Computed values

ordered Ge0.75Si0.25 [P-4m2], at 8 GPa
functional: M06-SX
calculated Eg^dir: 1.105 eV

CuPt-type In0.5Al0.5P, at 6 GPa
functional: r²SCAN
softest optical mode frequency at q = 0 (negative if unstable): 72.64 cm^-1
direction-averaged lattice contribution to the thermal conductivity at 300 K: 41.24 W/mK
κL perpendicular to c at 300 K: 46.26 W/mK
phonon thermal conductivity along the c-axis at 300 K: 31.21 W/mK
isotropic average of the lattice thermal conductivity tensor at 300 K in the absence of isotopic disorder: 41.39 W/mK

BaRuTe [P-6m2]
functional: HSE06
remark: doubtful: it includes the strain energy of another functional's geometry
E_form: -0.47 eV per atom

Mn2CoIn [F-43m], -0.5% biaxial strain in the (111) plane
functional: optPBE-vdW
remark: not the ground state
density of states within about 0.2 eV of the Fermi energy: 0.749 states/eV per atom
average band velocity magnitude at EF: 2.971 10⁵ m/s
electron spin polarization in an energy window around EF: -32.92 %
largest atomic spin magnetic moment: 3.404 Bohr magnetons
elastic strain energy: 0.582 meV/atom
mean in-plane stress σ∥ (positive = tensile): -1.014 GPa

CsSr2SbO [P4/mmm]
functional: MACE-MPA-0 (machine-learned potential)
cell volume per atom: 30.4 Å³ per atom

Mg2CdZnO4 [P-4m2], +0.5% uniaxial strain along [001]
functional: PBEsol
cell volume per atom: 12.9 Å³ per atom

TaGe2 [P6_222], at 20 GPa
functional: PET-OMAD-S (machine-learned potential)
cell volume per atom: 14.3 Å³ per atom
measured: TaGe2 (P6222) at ambient pressure: volume 15.79 Å³/atom (diffraction)

La6As2SbP3 [C2/m]
functional: PBEsol
bulk modulus B0: 71 GPa